At the PBE level, Bi1 Ga1 Sb2 Se6 (space group P1) (1/1 superlattice) shows a volume per atom of 33.3 Å3/atom.
Experiment gives PbBr2 (Pnma) an optical gap of 3.93 eV (8 K, two-photon excitation spectroscopy). At the HSE06 level, lead bromide (space group P4₂/mnm) shows a calculated energy gap of 3.40 eV.
As measured, TiO2 (I41/amd) has a band gap of 3.2 eV (anatase, bulk). At the GW (G₀W₀@PBEsol) level, anatase titanium dioxide shows a calculated energy gap of 3.68 eV.
According to PET-OMat-S (machine-learned potential), Fe6 Ni1 Pt1 (space group P4/mmm) (1/1 superlattice) (remark: doubtful: it relaxed to a cell whose proportions differ from the given one's by over 8%) has a ΔEf of -0.02 eV per atom.
At the r2SCAN level, L10 AgPd (1/1 superlattice) shows a ρλ along the c-axis of 12.96 10⁻¹⁶ Ω m².
At the MACE-MPA-0 (machine-learned potential) level, Ni1 Si1 V6 (space group Pm3̄) (1/1 superlattice) shows a ΔEf of -0.30 eV per atom.
At the LDA (VWN) level, Al1 Se4 V1 (space group P2/m) shows a magnetic moment of 0.00 μB/atom.
According to PBEsol+D3(BJ), a nanosheet of Bi1 Sb1 Te3 (bilayer, one layer rotated by 180°, Te over deeper-lying Te) (remark: doubtful) has an EA of 4.22 eV.
According to PBE, ordered NiSi₀.₇₅Ge₀.₂₅ (space group Pm) has an average distance between Ni and its 10 nearest neighbours of 2.518 Å.
According to LDA, a nanosheet of Mo1 S1 Te1 (bilayer, parallel stacking, Te over S) (remark: doubtful: the gap is so narrow that the bands may be crossed or inverted) has a calculated Eg^dir of 0.509 eV.
According to r2SCAN+rVV10, a sheet of WSSe (two layers, parallel, S over W) (remark: doubtful) has an EA of 3.36 eV.
At the LDA level, InNaO (space group P4/mmm) (remark: doubtful: it includes the strain energy of another functional's geometry) shows a ΔEf of -1.06 eV per atom.
At the PBE level, As1 Ga3 Sb2 (space group P4̄m2) shows a volume per atom of 28.4 Å3/atom.
According to PBE, AgPt (space group Pmmm) (3 + 3 superlattice) has a theoretical density of 15.23 g/cm3, a nearest-neighbor distance averaged over all atoms of 2.803 Å, a lattice constant a of 2.827 Å, a lattice parameter b of 4.029 Å, a unit cell dimension c of 8.698 Å and an average distance between Ag and its 12 nearest neighbours of 2.877 Å.
According to rev-vdW-DF2, a nanosheet of Mg1 S3 Si1 (untwisted bilayer, S over a subsurface S site of the other layer) has a lattice constant a of 3.452 Å, a nearest-neighbor distance averaged over all atoms of 2.375 Å, a separation of the outermost nuclei along the surface normal of 14.93 Å and an interlayer separation d (center to center) of 8.910 Å.
At the PBEsol level, S3 Sn1 Te1 Zr1 (space group P2₁) (4/4 superlattice) shows a CBM effective mass of 0.95 m_e.